Computed values

According to GGA-PBEsol, Nb2Rh5Cu2Al5 in P4mm has a calculated band gap of 0.00 eV.

Measurements on Zr3GeO8 (I-42m) find a volume of 10.91 Å³/atom (diffraction). At the rigid-ion Morse (force field) level, Zr3GeO8 in I-42m shows a volume of 11.1 Å³/atom.

At the GGA-PBEsol level, the (110) surface of Tl2WCl6 in Fm-3m (7.1 Å film) (remark: doubtful: it includes the strain energy of another functional's geometry) shows a surface energy of 0.11 J/m2.

At the r2SCAN meta-GGA level, Cu3Sn (100) in Pmmn (6.5 Å film) (remark: doubtful: it includes the strain energy of another functional's geometry) shows a surface energy of 1.08 J/m2.